formula & symmetry & system & method & remark & result & observed \\
\hline
Li3TlTe3 & Pm-3m & - & PBEsol & doubtful & near-Fermi-level density of states (DOS, window half-width ≈ 0.4 eV) 0.356 states/eV per atom & - \\
Al₃RhRu₂ & P3̄m1 & - & SCAN & doubtful & near-Fermi-level density of states (DOS, window half-width ≈ 0.4 eV) 0.462 states/eV per atom & - \\
Mo₂S₈TaTi & Pmm2 & - & r²SCAN+D3(BJ)-ATM & - & near-Fermi-level density of states (DOS, window half-width ≈ 0.4 eV) 0.445 states/eV per atom & - \\
CdO₆Sn₅ & Pmm2 & N on the O site (site 2 of 4), dopant: N, 16.7% & PBE+D3(BJ) & doubtful: the average over energy may be far from the value at the Fermi level itself, and can even change the other way & near-Fermi-level density of states (DOS, window half-width ≈ 0.4 eV) 0.156 states/eV per atom & - \\
FeNiN & P4/mmm & - & r2SCAN & - & near-Fermi-level density of states (DOS, window half-width ≈ 0.4 eV) 0.644 states/eV per atom; spin polarization around the Fermi energy -20.06 %; highest spin magnetic moment among all atomic sites 2.820 μ_B & - \\
Al₆NbW & Cmmm & Sn on the Al site (site 1 of 3), substitution level 1/24 & r2SCAN & doubtful & near-Fermi-level density of states (DOS, window half-width ≈ 0.4 eV) 0.353 states/eV per atom & - \\
N₃Nb₂Ta & P6̄m2 & neutral N self-interstitial, calculated in a cell of 24 atoms & r2SCAN & doubtful & near-Fermi-level density of states (DOS, window half-width ≈ 0.4 eV) 0.192 states/eV per atom & - \\
B₂Mo₅Si & I4/mcm & - & r²SCAN+rVV10 & - & near-Fermi-level density of states (DOS, window half-width ≈ 0.4 eV) 0.580 states/eV per atom & - \\
Ca₆LiN₂Na & P6̄m2 & - & PBE+D3(BJ) & - & near-Fermi-level density of states (DOS, window half-width ≈ 0.4 eV) 0.547 states/eV per atom & - \\
hcp Co & P6₃/mmc & - & PBEsol & - & near-Fermi-level density of states (DOS, window half-width ≈ 0.4 eV) 0.974 states/eV per atom; spin polarization around the Fermi energy -47.79 %; highest spin magnetic moment among all atomic sites 1.583 μ_B; directionally averaged bare plasma frequency 6.358 eV; Drude ħω_p (ab-plane component) 6.123 eV; bare c-axis plasma frequency ω_p,c 6.803 eV & ordered moment = 1.72 μB (for Co, 0 K, neutron diffraction), plasma energy = 3.97 eV (Drude fit by eye to infrared optical constants) \\
Li2AgSn & F-43m & neutral Ag vacancy, 32-atom cell & PBE & - & near-Fermi-level density of states (DOS, window half-width ≈ 0.4 eV) 0.296 states/eV per atom & - \\
Co₄Cu₃ & P3m1 & Ni on the Cu site (site 5 of 6), dopant: Ni, 16.7% & LDA & - & near-Fermi-level density of states (DOS, window half-width ≈ 0.4 eV) 0.950 states/eV per atom; spin polarization around the Fermi energy -43.87 %; M_tot per cell 12.48 μ_B; highest spin magnetic moment among all atomic sites 1.545 μ_B & - \\
Si₄TiZr & F222 & As on the Si site (next to 9 Si, 2 Ti and 3 Zr), dopant: As, 25% & PBE & - & near-Fermi-level density of states (DOS, window half-width ≈ 0.4 eV) 0.331 states/eV per atom & - \\
BrPTi₂ & P6̄m2 & - & PW91+SOC & doubtful: the average over energy may be far from the value at the Fermi level itself, and can even change the other way & near-Fermi-level density of states (DOS, window half-width ≈ 0.4 eV) 0.537 states/eV per atom & - \\
Hf₂SSe₂Te & P3m1 & Br on the Te site, dopant: Br, 11.1% & r2SCAN & doubtful & near-Fermi-level density of states (DOS, window half-width ≈ 0.4 eV) 0.142 states/eV per atom & - \\
Ca₂GePd₃ & R3̄m & neutral vacant Ge site, calculated in a cell of 24 atoms & optB86b-vdW & - & near-Fermi-level density of states (DOS, window half-width ≈ 0.4 eV) 0.390 states/eV per atom & - \\
GdLaY₁₀ & Cm & - & r2SCAN & - & near-Fermi-level density of states (DOS, window half-width ≈ 0.4 eV) 1.066 states/eV per atom; spin polarization around the Fermi energy 1.52 %; highest spin magnetic moment among all atomic sites 7.693 μ_B & - \\
C₄V₃W & Pm3̄m & B on the C site (next to 6 V), dopant: B, 25% & RPBE & - & near-Fermi-level density of states (DOS, window half-width ≈ 0.4 eV) 0.523 states/eV per atom & - \\
α-OSn & P4/nmm & neutral vacant Sn site, calculated in a cell of 32 atoms & LDA & - & near-Fermi-level density of states (DOS, window half-width ≈ 0.4 eV) 0.126 states/eV per atom & - \\
rocksalt LuSe & Fm3̄m & Zr on the Lu site, substitution level 1/16 & PBE & - & near-Fermi-level density of states (DOS, window half-width ≈ 0.4 eV) 0.519 states/eV per atom & - \\
B₄NbY & Pmmm & neutral antisite Y on the Nb sublattice, calculated in a cell of 24 atoms & LDA & - & near-Fermi-level density of states (DOS, window half-width ≈ 0.4 eV) 0.163 states/eV per atom & - \\
WReS3Te & P21/m & Se substituting for S (site 3 of 3), 1 in 12 & PBEsol & - & near-Fermi-level density of states (DOS, window half-width ≈ 0.4 eV) 0.376 states/eV per atom & - \\
Al₃Ru₂ & I4/mmm & - & r2SCAN & - & near-Fermi-level density of states (DOS, window half-width ≈ 0.4 eV) 0.275 states/eV per atom & - \\
AsNbPTa & Imm2 & Ti on the Nb site, dopant: Ti, 11.1% & LDA & - & near-Fermi-level density of states (DOS, window half-width ≈ 0.4 eV) 0.253 states/eV per atom & - \\